First-principles data

formula & symmetry & case & method & remark & atomic volume [Å³ per atom] & experimental value \\
\hline
tetragonal Ti$_2$CN & P4/mmm & under uniaxial strain of +1% in the [100] direction & GFN1-xTB (tight binding) & - & 9.6 & - \\
In3PAs2 & C2221 & - & rev-vdW-DF2 & - & 28.6 & - \\
rhombohedral ordered Ge$_{0.5}$Si$_{2.5}$C & R3m & - & GFN1-xTB (tight binding) & doubtful: it relaxed to a cell whose proportions differ from the given one's by over 8% & 16.5 & - \\
trigonal ZnPbNCl & P3m1 & - & PET-OMat-S+D3(BJ) (machine-learned potential) & - & 22.4 & - \\
Al$_2$MnO$_4$ spinel & - & - & PBEsol & - & 9.8 & - \\
tetragonal ordered CdS$_{0.5}$Se$_{0.5}$ & P4/mmm & under uniaxial strain of -1.6% in the [001] direction & MACE-MPA-0 (machine-learned potential) & - & 22.2 & - \\
orthorhombic Ir$_4$Cr$_2$Ba$_2$Ge$_3$ & Cmcm & - & PBE & - & 21.1 & - \\
MgGd2Ge2 & P4/mbm & +1% biaxial strain in the (100) plane & SevenNet-0 (machine-learned potential) & - & 23.4 & unstrained MgGd2Ge2 (P4/mbm): volume 22.77 Å³/atom (diffraction) \\